DFT results

When AlInN2 (P3m1, #156) is calculated with PET-MAD-S 1.6 (machine-learned potential), the volume is 13 Å³/atom.
When germanium-I is calculated with DFT (PBE), the volume is 24 Å³/atom. As measured, Ge (Fd-3m) has a volume of 22.63 Å³/atom (298 K, diffraction).
When CoRh7Ru6 (P3m1, #156) is calculated with MACE-MPA-0 (machine-learned potential), the formation energy is 0.0 eV/atom.
We ran DFT-LDA on gallium antimonide-I (biaxially strained by +2% in the (001) plane) (remark: without LO-TO splitting) and found that its highest zone-center phonon frequency is 224 cm-1. Experiment gives GaSb (F-43m) a highest zone-centre phonon of 226 cm⁻¹ (by Raman scattering, on a bulk sample).